{"compound": "calcium diantimonide", "space_group": "Cmcm", "system": "(100) face, t_film = 9.1 Å", "experiment": "bulk CaSb2 (P21/m): band gap = 0 eV (a metal, no gap)", "method": "GGA-PBEsol", "computed band gap E_g [eV]": 0.00}
{"compound": "GaScN2", "space_group": "R3m", "system": "(11-20) face, t_film = 9.9 Å", "method": "DFT-LDA", "remark": "doubtful: it includes the strain energy of another functional's geometry", "specific surface energy [J/m²]": 1.67}
{"compound": "silica", "space_group": "Cm", "system": "neutral oxygen vacancy (site 13 of 14), 36 atoms per supercell", "experiment": "undoped SiO2 (phase not stated): band gap = 9.0 eV (300 K)", "method": "HSE06@PBE", "computed maximum bandgap in the neighbourhood of the Fermi energy [eV]": 6.618, "computed occupied-unoccupied gap [eV]": 6.618}
{"compound": "fluorite calcium fluoride", "system": "neutral calcium vacancy, 24 atoms per supercell", "experiment": "undoped CaF2 (Fm-3m): band gap = 12.0 eV", "method": "PW91", "computed maximum bandgap in the neighbourhood of the Fermi energy [eV]": 7.616, "computed occupied-unoccupied gap [eV]": 0.000}
{"compound": "NaAlSi", "space_group": "Cmme", "system": "neutral sodium vacancy, 24-atom supercell at -1% (110) epitaxial strain", "method": "GGA-PBE", "density of states within about 0.4 eV of the Fermi energy [states/eV per atom]": 0.191}
{"compound": "zirconium titanate", "space_group": "Pmn2_1", "system": "(100) face, t_film = 5.9 Å", "experiment": "bulk ZrTiO4 (alloy, Pbcn): band gap = 3.65 eV (diffuse reflectance at room temperature)", "method": "PBE+U", "computed band gap E_g [eV]": 4.12}
{"compound": "CoNiCu", "space_group": "P3m1", "system": "(11-20) face, t_film = 4.9 Å", "method": "GGA-PBE", "vacuum work function [eV]": 4.01}
{"compound": "Ga4PAsSb2", "space_group": "Cm", "system": "(010) surface, 4.1 Å film", "method": "RPBE", "IP [eV]": 4.80}
{"compound": "zinc-blende GaAs", "space_group": "F-43m", "system": "(110) surface, 12.2 Å film", "method": "GGA-PBE", "⟨d_NN⟩ [Å]": 2.482, "height difference between the highest and lowest nuclei in the film [Å]": 10.69, "minimum nearest-neighbour distance [Å]": 2.466}
{"compound": "Hf3Ti3Mo2N4", "space_group": "C2", "method": "r²SCAN", "average volume per atom [Å³ per atom]": 13.7}
{"compound": "Hf3NbN4", "space_group": "Pm-3m", "method": "GGA-PBE", "density of states within about 0.4 eV of the Fermi energy [states/eV per atom]": 0.400}
{"compound": "Mg4SnGeSi2N8", "space_group": "P1", "system": "antimony at the silicon position (site 1 of 2), on 1 of 4 sublattice sites", "method": "PBEsol+D3", "total spin moment m_s of the cell [Bohr magnetons]": 0.926, "highest spin moment of any atom [Bohr magnetons]": 0.233}